At the GGA-PBEsol level, Ba3SrIn4P4 (space group I4mm) shows a mass per unit volume of 4.883 g cm⁻³, an average nearest-neighbor distance of 2.691 Å, a lattice parameter a of 6.296 Å, a unit cell dimension c of 18.58 Å, an average distance from Sr to its 5 nearest neighbors of 3.142 Å and an average distance from Ba to its 5 nearest neighbors of 3.157 Å.
At the HSE level, substitutional zirconium on the tantalum site in Ta2NbB6 (space group P-31m) (1 out of 6) shows a N(E) within ~0.4 eV of EF of 0.263 states/eV per atom.
At the GGA-PBEsol level, a neutral vacant beryllium site in BeZnS2 (space group I-42d) (32-site supercell) shows a theoretical largest gap near EF of 2.855 eV and a theoretical energy gap between occupied and unoccupied states of 0.000 eV.
At the GGA-PBEsol level, Cu2RhSe4 (space group P2/m) shows a N(E) within ~0.2 eV of EF of 0.397 states/eV per atom, a shear modulus (VRH average) of 29.08 GPa, a polycrystalline Young's modulus (Hill) of 79.47 GPa, a polycrystalline Poisson's ratio ν (Hill average) of 0.366, an aggregate compressional wave velocity VP of 4.429 km s⁻¹ and a transverse wave speed cT in a polycrystalline solid of 2.035 km s⁻¹.
According to SCAN+rVV10, a neutral tungsten-on-niobium antisite in Nb2W3Mo2 (space group R-3m) (28-atom simulation cell, with respect to the elemental phases) (remark: doubtful: it includes the strain energy of another functional's geometry) has a formation energy E_f of 0.30 eV.
According to SG4, RhNi3Se8 (space group P-3m1) has a N(E) within ~0.4 eV of EF of 0.437 states/eV per atom.
According to r2SCAN+rVV10, substitutional gold on the platinum site in HfRhPtZn (space group I-4m2) (1 out of 8) has a N(E) within ~0.4 eV of EF of 0.299 states/eV per atom.
At the r²SCAN level, Pt2Te3 (space group R-3m) shows a lattice parameter a of 4.024 Å and a unit cell dimension c of 53.06 Å. As measured, it has a = 4.003, c = 50.89 Å (diffraction).
At the DFT-LDA level, substitutional lead on the indium site (site 3 of 6) in In6AsSb5 (space group P1) (1 out of 18) (remark: doubtful: it includes the strain energy of another functional's geometry) shows a substitution energy of 0.78 eV.
At the OFR2 level, a neutral vacant niobium site (site 1 of 8) in ordered NbAs0.25P0.75 (space group Cm) (32-atom simulation cell, with respect to the elemental phases) (remark: doubtful: it includes the strain energy of another functional's geometry) shows a formation energy E_f of 4.16 eV.
At the r²SCAN level, RuFeIr6 (space group P4/mmm) shows a lattice parameter a of 3.820 Å and a unit cell dimension c of 7.640 Å.
At the GGA-PBEsol level, the (1 0 0) surface of LaRh4In6 (space group I-42m) (d_slab = 10.3 Å) shows a work function Φ of 4.15 eV.
According to r2SCAN+D3(BJ), InAl3Ga2Se5S (space group Cm) has a mass per unit volume of 4.231 g cm⁻³, an average nearest-neighbor distance of 2.412 Å, a lattice parameter a of 16.40 Å, a b-axis lattice constant of 3.763 Å, a unit cell dimension c of 11.93 Å and a ∠(a, c) of the conventional cell of 125.6 degrees.
According to r²SCAN, a neutral sulfur-on-thallium antisite in Fe2TlS2 (space group I4/mmm) (25-atom simulation cell, with respect to the elemental phases) has a formation energy E_f of 0.47 eV.
According to GGA-PBEsol, B3N2P (space group I-4m2) has a lowest optical-branch frequency at the BZ center (negative for an imaginary mode) of 348.5 cm⁻¹.
At the GGA-PBEsol level, a neutral platinum-on-hafnium antisite (site 2 of 2) in Hf2Pt3Ni3 (space group P6_3/mmc) (48-atom simulation cell, with respect to the elemental phases) shows a formation energy E_f of 3.94 eV.